Simulation summary

formula; symmetry; theory; remark; enthalpy of formation [eV atom⁻¹]; expt.
TaTiCo6; Pmm2; r2SCAN+rVV10; doubtful: it includes the strain energy of another functional's geometry; -0.12; -
Ti4Co2Al5; P2/m, monoclinic; MS-PBEl; -; -0.43; -
Mg3CdZn2Te6; Cm, monoclinic; PET-MAD-S 1.6 (machine-learned potential); -; -0.83; -
Ti5Pd3; P4/mmm; SevenNet-0 (machine-learned potential); doubtful: it relaxed to a cell whose proportions differ from the given one's by over 8%; -0.53; -
RbKZrCl6; I-4, tetragonal; WC; -; -2.02; -
ScRh3; Pm-3m, cubic; r2SCAN+rVV10; -; -0.65; formation enthalpy -206.8 kJ/mol (powder, direct synthesis calorimetry)
InCu3O2; Cmce, orthorhombic; r2SCAN; -; -0.51; -
BeCd4Te5; Imm2; r2SCAN; -; -0.52; -
La4RuCu3; Pmm2, orthorhombic; PET-OMAD-S (machine-learned potential); doubtful: it relaxed to a cell whose proportions differ from the given one's by over 8%; -0.24; -
vacancy-ordered double perovskite K2TiCl6; Fm-3m; r2SCAN+rVV10; -; -2.15; formation enthalpy -1747 kJ/mol
La2MoO6; I4_1/acd, tetragonal; HSE06; doubtful: it includes the strain energy of another functional's geometry; -3.06; -
In2Au6SnSb; Pmm2; PBEsol; -; -0.13; -
Ca3Mg4Sc; P4/mmm; MS-B86bl; doubtful: it includes the strain energy of another functional's geometry; -0.03; -
K2RuCl4Br2; I4/mmm; r2SCAN+D3(BJ)-ATM; -; -1.46; -
Zr4NiBi2; I4/mcm, tetragonal; r2SCAN; -; -0.44; -
AgHg2InSe4; I-42m; SCAN; doubtful: it includes the strain energy of another functional's geometry; -0.33; -
TaSn3SSe7; Pm, monoclinic; optB88-vdW; doubtful: it includes the strain energy of another functional's geometry; -0.42; -
La3P2; R-3m; PET-OMAD-S (machine-learned potential); -; -1.16; -
Fe4Co7Pt3; P4mm, tetragonal; r2SCAN; doubtful: it includes the strain energy of another functional's geometry; -0.17; -
La2Zn6Ge3; P-62m, hexagonal; r2SCAN+SOC; doubtful: it includes the strain energy of another functional's geometry; -0.51; -
Ti4Ir3; P-1; r2SCAN; -; -0.87; -
In2SSe2; C2/m, monoclinic; rVV10; -; -0.49; -
Cu5Ge; Cmmm, orthorhombic; r2SCAN; -; 0.02; -
Ta2NiSi2; C2/m, monoclinic; MACE-MPA-0 (machine-learned potential); -; -0.62; -
ZnVO3; Cmcm; HSE06; -; -2.23; -
Mg6InAl; P4/mmm, tetragonal; LDA; -; -0.06; -
Zr2TiAu; P4/mmm, tetragonal; vdW-DF; doubtful: it includes the strain energy of another functional's geometry; -0.28; -
Fe5Pt5Pd2; C2/m; MS1; doubtful: it includes the strain energy of another functional's geometry; -0.22; -
BaO6Cl2; Fdd2, orthorhombic; PBEsol; -; -0.91; BaO6Cl2 (phase not stated): formation enthalpy -176.6 kcal/mol (291 K)
Cs2LiAgBrCl3; Pmm2, orthorhombic; r2SCAN; -; -1.77; -
Sn3SiAs4S4; P1, triclinic; rev-vdW-DF2; -; -0.22; -
MoNiB2; P2_1/m, monoclinic; r2SCAN+rVV10; -; -0.37; -